Calculated properties

According to r2SCAN, ScHf3N4 [Pm-3m, no. 221] has a heat of formation of -2.03 eV atom⁻¹.
According to r²SCAN+U, of the electrons alone, at long wavelengths, LiBa4IrW2O12 [P4/mmm] has a birefringence Δn of 0.038 and a RI of 2.355.
According to a learned potential, harmonic, on a structure that the potential relaxed and DFT didn't, Na3Mg6ScP6O24 [R-3c] (element: Mg) has a lowest zone-center optical phonon frequency (MLIP, imaginary shown as negative) of 31 cm^-1, a MLIP highest zone-center phonon frequency without the non-analytical correction of 1171 cm^-1, a lowest phonon frequency at cell-doubling wavevectors from a machine-learning potential (negative if imaginary) of 49 cm^-1, a largest imaginary phonon frequency from a machine-learning potential (given as negative, 0 if none) of 0 cm^-1, an upper limit of the phonon spectrum predicted by an ML potential of 1192 cm^-1 and an average vibrational frequency calculated with a machine-learned force field of 485 cm^-1.
According to r2SCAN, the CaAl2Ge2 (01-12) surface [P-3m1, no. 164] has a γ_surf of 0.85 J m-2.
At the isotropic Eliashberg theory in r²SCAN level, ScS [P63/mmc] shows a superconducting Tc within the isotropic approximation to Eliashberg theory of 1.2 K. As measured, ScS (Fm-3m) has a superconducting temperature of 4.8 K (by specific heat, on a polycrystal).
At the r2SCAN level, Ba4AlNbO8 [Cmmm, no. 65] shows a lattice thermal conductivity along the most conductive direction at room temperature (r2SCAN) of 5.91 W/(m·K).
According to r2SCAN, distrontium rhodate [I41/acd, no. 142] (remark: the magnetic order is undecided) has a magnetization M of 0.14 μ_B/atom.
At the r2SCAN level, PtPo7O16 [C2/c, no. 15] shows a B0 of 64 GPa.
According to r2SCAN, Li2Sn2Te3 [R-3m] (carriers: holes, per-atom: 0.1) has a superconducting Tc at 0.1 holes/atom (r2SCAN) of 6.9 K, a r2SCAN-based critical temperature for superconductivity in anisotropic theory under p-type doping of 0.1 holes per atom of 7.4 K, an electron-phonon coupling strength calculated with r2SCAN at a hole concentration of 0.1 per atom of 1.14 and a r2SCAN ωln for hole doping of 0.1 per atom of 7.0 meV.
According to r2SCAN, ScZr4Os5 [C2/m, no. 12] has a ρ_calc of 13.05 g/cc, an E_compound − E_competing phases of -3 meV atom⁻¹, a cohesive energy (E_coh) of 7.36 eV atom⁻¹ and a density of states at the Fermi energy of 0.21 per eV per atom.
According to r2SCAN, Nb3WO5 [Amm2, no. 38] has a magnetization M of 0.00 μ_B/atom.
At the phonons alone in PBEsol, with the spins held in order, at 300 K level, FeNi6Cu [Fm-3m] shows a phonon-limited electrical resistivity at room temperature of 2.20 μΩ cm and a phonon-limited electron mean free path at room temperature of 61.0 nm.